Calculated properties

We ran DFT (r2SCAN) on Li5Cr2H13 [C2/m] and found that its formation energy is -0.24 eV/atom.

We ran DFT (r2SCAN) on Na2MgF4 [#65] and found that its formation energy is -3.31 eV/atom.

When CuFe3O6 [R32] is calculated with DFT (r2SCAN), the formation energy is -1.37 eV/atom.

Experiment gives RbI (Fm-3m) a formation enthalpy of -330 kJ/mol (298 K, thermochemical table). We ran rev-vdW-DF2 on RbI [F-43m] and found that its formation energy is -1.36 eV/atom.

When LuYMn2Co8 [P6/mmm] is calculated with DFT (r2SCAN), the formation energy is -0.12 eV/atom.

When PdAs2 [Pnnm] is calculated with DFT (r2SCAN), the formation energy is -0.32 eV/atom.

When Tl2Cr3F9 [P1] is calculated with r²SCAN+U, the formation energy is -2.58 eV/atom.

When Ba3Fe2O5Br2 [#199] is calculated with r²SCAN+rVV10, the formation energy is -2.46 eV/atom.

We ran DFT-PBE on MnNi3C [Pm-3m] and found that its formation energy is 0.08 eV/atom.

We ran DFT (r2SCAN) on IrVO4 [#47] and found that its formation energy is -1.77 eV/atom.

When Ca3Ru6Al2Ge4 [#139] is calculated with DFT (r2SCAN), the formation energy is -0.47 eV/atom.

Experimentally, SrF2 (Fm-3m) has a formation enthalpy of -1217.1 kJ/mol, or -4.2049 eV/atom (298 K). When SrF2 [#129] is calculated with PBE0, the formation energy is -4.00 eV/atom.

We ran HSEsol on TlPbCl3 [#161] and found that its formation energy is -1.14 eV/atom.

We ran r²SCAN+rVV10 on Ge2As2Te5 [#164] and found that its formation energy is -0.01 eV/atom.

We ran DFT (r2SCAN) on Ta2CoBe3 [#194] and found that its formation energy is -0.23 eV/atom.

We ran DFT (r2SCAN) on BaYCu2O5 [#63] and found that its formation energy is -2.11 eV/atom.

When Mn5P2Te2 [#164] is calculated with hybrid DFT (HSE06), the formation energy is -0.63 eV/atom.

When Na2Cu2ZrS4 [#12] is calculated with r²SCAN+rVV10, the formation energy is -1.23 eV/atom.

When RbMoN2 [#166] (spin-unpolarized) is calculated with DFT-PBE, the formation energy is -0.03 eV/atom.

We ran DFT (r2SCAN) on Ba2MgF6 [#139] and found that its formation energy is -4.07 eV/atom.

When CaMnCl6 [#146] is calculated with r²SCAN+U, the formation energy is -1.61 eV/atom.

We ran r²SCAN+U on KNaV2O6 [C2] and found that its formation energy is -2.39 eV/atom.

When ScPt3B [#99] is calculated with DFT (r2SCAN), the formation energy is -0.90 eV/atom.

We ran DFT (r2SCAN) on Pd2TiBO5 [P4/nmm] and found that its formation energy is -1.75 eV/atom.